pristine Cu(111), F atom (bonded to Ge) of intact adsorbed GeF4, θ = 1.14 nm⁻² by r²SCAN ΔSCF on r²SCAN+rVV10 geometries (remark: its lab check passed, but had no case like this; at best metastable, as a reacted form is lower) → F 1s binding energy (referenced to the Fermi level, calibrated to one measured line) 683.99 eV
a-HfO2 slab with 6.7 surface OH per nm², inhibitor layer of methanesulfonic acid (bound by MeSO3H + OH* → CH3SO3* + H2O), 1.19 nm² surface unit cell by r²SCAN+rVV10 (remark: this method missed its lab check on layers' densities and losses; one patch of a glass that a learned potential made) → number of molecules per unit area at saturation (until sites run out or further molecules gain over 1.2 eV less than the first) 4.2 molecules per nm²
the reaction Ir(acac)3* → Ir(acac)2* + acac* on Si-terminated IrSi(011) (axes b < a < c), acac: acetylacetonate by harmonic transition-state theory on r²SCAN+rVV10//rev-vdW-DF2 (remark: the same calculation in rev-vdW-DF2 missed its lab check on barriers; DFT didn't follow the whole path) → log10 of the forward rate coefficient in s⁻¹ at 200 °C 1.6, log10 of the forward rate coefficient in s⁻¹ at 300 °C 3.6, log10 of the forward rate coefficient in s⁻¹ at 400 °C 5.0, log₁₀(k_−1/s⁻¹), reverse step, per site with θ = 1 for each reacting adsorbate, T = 300 °C -29.6, base-10 logarithm of the reactive sticking coefficient at 300 °C 0.0
a shorted capacitor of wurtzite AlN (0001) between Pt(111) electrodes, 8 cation planes thick, fcc Pt strained to fit the film, abrupt single-domain model by r²SCAN+rVV10 (remark: not checked against measurements; an electrode reconstructed) → normal component of the electric field within the film (negative if directed against the polarisation) -0.1 MV/cm
GeBr2 + Br⁻ channel of DEA to gaseous GeBr3 by CCSD(T)//ωB97X-D3(BJ) (remark: not checked against measurements) → thermodynamic threshold (T = 0 K) -1.84 eV
single Fe atom on freestanding 1T-PtSe2 monolayer with one Se vacancy in the top Se layer by HSE06+rVV10 on r²SCAN+rVV10 geometries (remark: the same calculation in r2SCAN+rVV10 missed its lab check; an electronic state is unsure) → relative energy of the permeation transition state (reference: isolated atom) -2.10 eV, relative energy of the pass-through transition state (zero: adatom on pristine sheet) -0.61 eV
gas-phase dissociative ionization e⁻ + GaMe3 → GaMe2 + CH3⁺ + 2 e⁻ by ωB97M-V//ωB97X-D3(BJ) (remark: not checked against measurements) → thermodynamic threshold (T = 0 K) 12.96 eV
diffusion of the Co vacancy along the Σ3 (112)[1-10] symmetric tilt grain boundary in fluorite CoSi2 by PBEsol (remark: not checked against measurements) → migration activation energy E_a,m parallel to [1-10] 1.59 eV, migration activation energy E_a,m parallel to [11-1] 3.46 eV, migration barrier along the easiest direction, referenced to bulk -0.97 eV, migration barrier in the easiest direction minus the bulk's, plus the segregation energy -1.74 eV
gas-phase reaction SiH3(tBu) → SiH2 + isobutane by transition-state theory on PBE0-D3(BJ) (remark: not checked against measurements) → log10 of the high-pressure-limit rate constant in s⁻¹ at 200 °C -16.5, log10 of the high-pressure-limit rate constant in s⁻¹ at 300 °C -11.2, log10 of the high-pressure-limit rate constant in s⁻¹ at 400 °C -7.5
Si dangling bond back-bonded to three C atoms near the interface of SiO2 on the polar faces of 4H-SiC (model 3), 0.6 Å into the 4H-SiC from interface 1, the Si face, (0001), of 4H-SiC against SiO2, total charge 0, reaction: Si• + H2 → Si-H + H by LC-ωPBE + transition-state theory with a kT/h prefactor (remark: one path at one site in one model; the released atom ends up bonded, not free; the same calculation in HSE06 missed its lab check) → log10 of the backward rate constant in s⁻¹, including ZPE correction, at 125 °C -19.6, log10 of the backward rate constant in s⁻¹, including ZPE correction, at 400 °C -6.1
orthorhombic Pt5Ga3 (space group Cmmm, no. 65), unit cell chosen so that c < a < b by r2SCAN (remark: the lattice has imaginary phonons at 295 K in one or more functionals) → cell parameter a 7.492 Å, length of lattice vector b 8.020 Å, lattice parameter c 3.960 Å; vs experiment: a = 7.44, b = 8.031, c = 3.948 Å (diffraction, on the paper's own axes)
adlayer of MoCp on Mo/N-terminated β-Mo2N(001), 1.08 nm² surface supercell by optB88-vdW//rev-vdW-DF2 (remark: not checked against measurements; a forced packing, past saturation) → E_f per adsorbate at 5.6 nm⁻² (average, referenced to Mo(s), CH4(g) and H2(g)) 5.83 eV
elementary step SiF3I* → SiF2I* + F* at the Co/Si-terminated (100) surface of CoSi by RPBE//rev-vdW-DF2 (remark: the path may rise further; only an estimate, as no saddle converged) → reaction barrier measured from the adsorbed reactant 1.04 eV, E_TS relative to the gas-phase reactant 1.00 eV
CuAu-type InGaAs2, complex of a H interstitial and an As monovacancy, In and Ga in alternate (001) planes (the real alloy is mostly random), charge +2, atom: Ga with 3 As at 2.40 to 2.41 Å, 3.1 Å from the defect by r2SCAN → QTAIM atomic charge of Ga in the ground state 0.63 e, Bader charge difference Δq of Ga (defective minus pristine crystal) -0.05 e
XeF2 on Si(100)-(2×1) with each dimer atom capped by a single H, coverage 0.85 per nm², reacted: split into Xe (unbound) and 2 × F (on Si), 2 Xe-F bonds opened by r²SCAN+rVV10 (remark: not checked against measurements; other products may be lower) → reactive adsorption energy relative to the gas-phase molecule (negative = exothermic) -6.60 eV
wz-GaN with a cation-site Sc concentration of 25%, film orientation (0001), -1% biaxial strain, single quasi-random Ga36Sc12N48 supercell, lowest unconstrained path located for switching 48 formula units by r2SCAN (remark: not checked against measurements) → switching barrier E_b 96.1 meV per formula unit
bixbyite Y2O3, F replacing O, charge 0, spin 1/2, about C1 symmetry, nucleus: Y with 6 O at 2.24 to 2.37 Å, 3.72 Å from the atom with the most spin by HSE06 (remark: hardly checked against measurements for such a metal; this charge is never the stable one; the orbital term is left out, and may be large; the isotropic part lacks core polarization) → isotropic HFCC of ⁸⁹Y -21.1 MHz, axial component b of the ⁸⁹Y hyperfine tensor (where A∥ = a + 2b) -2.69 MHz
amorphous SiO2 (densified), one CH4 molecule, bottleneck of one cell, ring = 10 Si + 10 O, d(bottleneck center–nearest atom) = 2.04 Å in the unperturbed host, guest–host d_min = 2.18 Å for H···O by r²SCAN+rVV10 (remark: the glass is a bond-switching model) → hop distance over the barrier 4.5 Å, max. net displacement of a matrix atom in the diffusion jump 0.5 Å, E_TS − E(shallower site) for that single hop at coarser settings 1.22 eV, diffusion barrier of that individual hop from its more stable site, with coarser settings 2.26 eV
ZnO, Si replacing Zn, 1×10²⁰ cm⁻³ of defects in the +2 charge state, neglecting phonon-carrier scattering by PBEsol (partly with r²SCAN force constants) + T-matrix and Boltzmann transport (remark: the same calculation in r2SCAN missed its lab check on dopants that give free carriers; the defect's scattering is probably a little low) → mean phonon-defect scattering rate at 1.5 THz (force-constant perturbation only) 1.7 ns⁻¹, mean phonon-defect scattering rate at 2 THz (force-constant perturbation only) 6.0 ns⁻¹, mean phonon-defect scattering rate at 3 THz (force-constant perturbation only) 61 ns⁻¹, mean phonon-defect scattering rate at 4 THz (force-constant perturbation only) 68 ns⁻¹
W(110) with 0.9 F/nm² on the terrace, etch step *WF2 + *F → WF3(g) (the W is an adatom, and takes F from the terrace), surface unit cell of 1.13 nm² by r²SCAN+rVV10 → tungsten-fluorine distance in the transition-state geometry, for the bond that forms 2.91 Å, W-F interatomic distance at the saddle point, shorter of two bonds the reaction breaks 3.13 Å, W-F interatomic distance at the saddle point, longer of two bonds the reaction breaks 3.81 Å, lower limit of the imaginary vibrational frequency at the transition state 131 cm-1
adsorbed Si atom on Si-terminated RuSi(111) (CsCl structure), ideal surface with the energetically preferred termination by r2SCAN (remark: not checked against measurements; this ideal face wouldn't be stable in equilibrium) → attempt frequency ν_0 from Vineyard's formula 14 THz, magnitude of the imaginary frequency at the saddle point 1.6 THz
transition state of the gas-phase protolysis Mo(CH2CHCH2)Cp(CO)2 + HCOOH → Mo(CH2CHCH2)(HCOO)(CO)2 + CpH, on the singlet potential energy surface by ωB97X-D3(BJ) → absolute value of the imaginary frequency 1228 cm-1, net Hirshfeld charge on the first reactant moiety -0.01 e
amorphous InGaZnO4 of low density (4.75 g/cm³), H atom (neighbours Zn at 1.65 Å (which has 3 O), In at 2.08 Å (5 O); nearest O at 2.48 and 2.62 Å) at interstitial H (charge 0; as H on metal; nearest metals Zn at 1.6 Å, In at 2.1 Å, Zn at 3.2 Å, In at 3.5 Å and Ga at 3.6 Å) by HSE06 on r²SCAN geometries (remark: a learned potential made the glass; the structure isn't a minimum in HSE06; this form is never the stable one in HSE06) → local s spin magnetization inside the PAW sphere 0.178 electrons
polar orthorhombic (Pca21) Hf0.5Zr0.5O2 with C on 12.5% of the cation sites, stress-free, one quasi-random Hf14Zr14C4O64 cell, single domain, axis 1 the long one and 3 along the polarization as counted from fluorite by HSE06 (remark: not checked against measurements; uncertain, as one strain is very soft) → piezoelectric modulus d31 -0.9 pm/V, piezoelectric modulus d32 -3.9 pm/V, piezoelectric modulus d15 -3.5 pm/V, piezoelectric modulus d24 6.4 pm/V
cubic ZrOs (space group Pm-3m, no. 221) by RPBE + Boltzmann transport with electron-phonon scattering (remark: the same calculation in r2SCAN missed its lab check on Hall coefficients for a constant mean free path) → ordinary R_H at 295 K (low-field limit, negative if electron-like) 12.0 ×10⁻¹⁰ m³/C, Hall mobility limited by electron-phonon scattering at T = 295 K 270 cm² V⁻¹ s⁻¹
amorphous Zr2Al2O7, reaction Al-O + H2O → Al-OH + H-O of one molecule with one Al-O bond, at one 1.82 Å bond picked as typical, with the attacked Al bonded to 5 O, and the leaving O to 1 Al and 2 Zr at angles of 108° and 136° to the bond by r²SCAN+rVV10 (remark: this method missed its lab check on reaction energies; a learned potential made the glass; other bonds change too; the search is unsure in glasses with a metal; the attacked bond doesn't fully break) → Gibbs free energy of reaction at 25 °C with each gas at 1 bar 1.23 eV, Gibbs free energy of reaction at 400 °C with each gas at 1 bar 1.90 eV, Gibbs free energy of reaction at 900 °C with each gas at 1 bar 2.76 eV
SiH3(NMe2) adsorbed on hydroxylated anatase TiO2(001), with 4.7 terminal OH per nm², adsorbed without dissociation, 0.78/nm² by r²SCAN+rVV10 (remark: the real surface's reconstruction is left out) → shortest bond length between an N atom of the adsorbate and an Ti atom of the surface 2.19 Å, shortest bond length between an H atom of the adsorbate and an Ti atom of the surface 1.92 Å, shortest bond length between an Si atom of the adsorbate and an O atom of the surface 1.69 Å, maximum change in Si–H bond length upon adsorption 0.187 Å, maximum change in Si–N bond length upon adsorption 0.180 Å, maximum change in C–N bond length upon adsorption 0.024 Å
electron ionization of gaseous BF(OH) with neutral loss of BF to leave OH⁺ and 2 free electrons by PBE0-D3(BJ)//ωB97X-D3(BJ) (remark: not checked against measurements) → thermodynamic threshold (T = 0 K) 17.20 eV
perovskite-phase LaInO3, relaxed to zero stress, Pnma symmetry, referred to the pseudocubic cell with a ≤ b ≤ c by PBEsol on r²SCAN+rVV10 geometries (remark: not checked against measurements) → average Born effective charge of O along the a axis -2.42 e, mean oxygen dynamical effective charge along the b axis -2.56 e, Born effective charge along c averaged over all O ions -2.56 e
gaseous Sn(nBu)Cl3⁻, doublet, anion of: butyltrichlorotin by ωB97X-D3(BJ) → distance from central Sn to ligand C 2.159 Å, distance from the Sn centre to the nearest ligand Cl atom 2.409 Å, maximum centre-to-ligand Sn–Cl distance 2.533 Å, smallest ∠(C–Sn–Cl) 95 °, largest angle subtended at Sn by C and Cl 99 °, θ_min(Cl–Sn–Cl) 101 °
cubic TiN (space group Fm-3m, no. 225), He interstitial, most favorable site, He coordination: 4 N + 4 Ti, reference state: He(g) by r2SCAN (remark: not checked against measurements) → energy of solution ΔE_sol (ZPE not included) 5.04 eV, dissolution energy including zero-point vibrational energy 5.19 eV
bare Ru(0001) surface, reaction SiH2(NEt2)2 → C8H21N2Si* + H* (by C-H scission; SiH2(NEt2)2 = bis(diethylamino)silane), 1.57 nm² surface unit cell by rev-vdW-DF2//r²SCAN+rVV10 (remark: not checked against measurements; other bonds change too) → adsorbed-product state energy with respect to the isolated reactants -3.64 eV